Calculated properties

CoZn6Pd (space group P4/mmm), at 15 GPa by BEEF-vdW => DOS near EF (about ±0.2 eV) 0.475 states/eV per atom
silver tricyanomethanide (space group Ima2, no. 46), +1.6% biaxial strain parallel to (010), zero out-of-plane strain by HSE06+D3(BJ) => calculated smallest valence-to-conduction band gap at the same k-point 4.835 eV
HfZr3Ni2Ge2Si2 (space group Cm), at 5 GPa by DFT (r2SCAN) => DOS near EF (about ±0.2 eV) 0.535 states/eV per atom
AuRh2 (space group P-3m1, no. 164) by DFT-PBEsol => average volume per atom 15 A^3/atom
HfTiPt10 (space group C2/m) by DFT (r2SCAN) => average volume per atom 16 A^3/atom
La3Pd2 (space group I4/mmm, no. 139) by DFT (r2SCAN) (remark: doubtful: it relaxed to a cell whose proportions differ from the given one's by over 8%) => formation energy -0.6 eV atom⁻¹
SiC2N4 (space group Pn-3m) by DFT (r2SCAN) => average volume per atom 21 A^3/atom
CoCu5Pt (space group R3m, no. 160), (0001) biaxial strain, ε = +1.2% by EAM (force field) => average volume per atom 12 A^3/atom
Cd3Mg2S3Se2 (space group Imm2, no. 44), -1% uniaxial deformation along [001] by PBEsol+D3(BJ) => calculated smallest valence-to-conduction band gap at the same k-point 1.428 eV
stannite Cu2CdSnS4 (space group I-42m), +1% uniaxial strain along [100], other dimensions held by r2SCAN+D3(BJ) => calculated smallest valence-to-conduction band gap at the same k-point 0.325 eV [expt.: unstrained Cu2CdSnS4 (tetragonal, I-42m): band gap = 1.4 eV]
AuCu3Sn6 (space group R-3m, no. 166), -2% uniaxial deformation along [0001] by DFT (r2SCAN) => DOS near EF (about ±0.2 eV) 0.377 states/eV per atom, strain energy 2.330 meV/atom, uniaxial stress (+ tensile, − compressive) -1.679 GPa
As2B5N3 (space group Cm, no. 8), +2% biaxial strain parallel to (001), zero out-of-plane strain by DFT-PBEsol => calculated band-gap energy 0.0 eV
Cd2SSe2TeZn2 (space group Amm2, no. 38) by DFT (r2SCAN) => median optical excitation energy 5.414 eV
Cd5Se7Zn2 (space group R3m, no. 160), (0001) biaxial strain, ε = +1% by hybrid DFT (HSE06) => average volume per atom 28 A^3/atom
Mg3Ni4V (space group R-3m, no. 166), -2.4% [11-20] uniaxial strain, lateral dimensions fixed by DFT (r2SCAN) => DOS near EF (about ±0.2 eV) 0.742 states/eV per atom, strain energy 5.265 meV/atom, uniaxial stress (+ tensile, − compressive) -5.400 GPa
AmOI, sheet by DFT-PBEsol (remark: doubtful) => DOS near EF (about ±0.2 eV) 1.782 states/eV per atom, near-EF spin polarization 100 %
S8Sr6Ta (space group Fm-3m, no. 225) by SevenNet-0 (machine-learned potential) => arithmetic mean of the Voigt and Reuss shear moduli 22.84 GPa, modulus of elasticity (Hill average) 58.83 GPa, elastic stiffness c11 91.29 GPa, elastic stiffness c12 23.79 GPa, elastic stiffness c44 17.50 GPa, Poisson's ratio (Voigt–Reuss–Hill average) 0.288
CdS5Sn4 (space group I4/mmm, no. 139) by hybrid DFT (HSE06) => calculated band-gap energy 0.5 eV
D019 Co3W (space group P63/mmc, no. 194), ferromagnetic order by DFT-PBEsol => average volume per atom 11 A^3/atom [expt.: Co3W (P63/mmc): volume = 11.69 Å³/atom (diffraction)]
CuCoNiSn2 (space group P3m1) by DFT (r2SCAN) => DOS near EF (about ±0.2 eV) 0.523 states/eV per atom
CdHg5 (space group P-62m, no. 189) by DFT-PBEsol => DOS near EF (about ±0.2 eV) 0.328 states/eV per atom
MgRh2Si2Zn3 (space group P3m1, no. 156) by DFT (LDA) => DOS near EF (about ±0.2 eV) 0.190 states/eV per atom
S2SbSnY4 (space group P2/m, no. 10) by DFT-PBEsol => DOS near EF (about ±0.2 eV) 0.426 states/eV per atom, arithmetic mean of the Voigt and Reuss shear moduli 39.41 GPa, modulus of elasticity (Hill average) 100.7 GPa, Poisson's ratio (Voigt–Reuss–Hill average) 0.277, longitudinal sound velocity vl (polycrystalline) 4.772 km/s, polycrystalline transverse sound velocity 2.649 km/s
CSnTi3 (space group Pm-3m, no. 221) by DFT-PBEsol => formation energy -0.7 eV atom⁻¹
AuCa2In4Li (space group Amm2, no. 38) by PET-OMat-S (machine-learned potential) => lowest optical phonon frequency at Γ (imaginary shown as negative) 52.39 cm⁻¹
O6Pb2SiTi (space group P4/mmm, no. 123) by TASK (remark: doubtful) => electron effective mass m* 0.69 mₑ
Co4GeSc5 (space group P4/mmm, no. 123) by PET-OMat-S (machine-learned potential) (remark: without LO-TO splitting) => highest-frequency Γ mode without LO–TO splitting 302 cm⁻¹
hafnium tin carbide MAX phase by DFT (LDA) (remark: doubtful: it includes the strain energy of another functional's geometry) => formation energy -0.9 eV atom⁻¹
C4H2N2O4 (space group P21/c, no. 14), pressure: 4.5 GPa by HSEsol => calculated band-gap energy 3.5 eV
AuInNi2 (space group Fm-3m, no. 225) by PBEsol+DMFT => largest paramagnetic-state d-shell local moment at long times 0.097 μ_B, largest instantaneous d-shell magnetic moment 0.966 μ_B, m*/m_band 1.504
nickel orthosilicate (space group Fd-3m, no. 227), -1.5% uniaxial deformation along [111] by WC => magnetization M 0.6 μB per atom
cubic BaFeO3 (space group Pm-3m, no. 221), -2.4% uniaxial deformation along [111] by DFT (LDA) => calculated band-gap energy 0.0 eV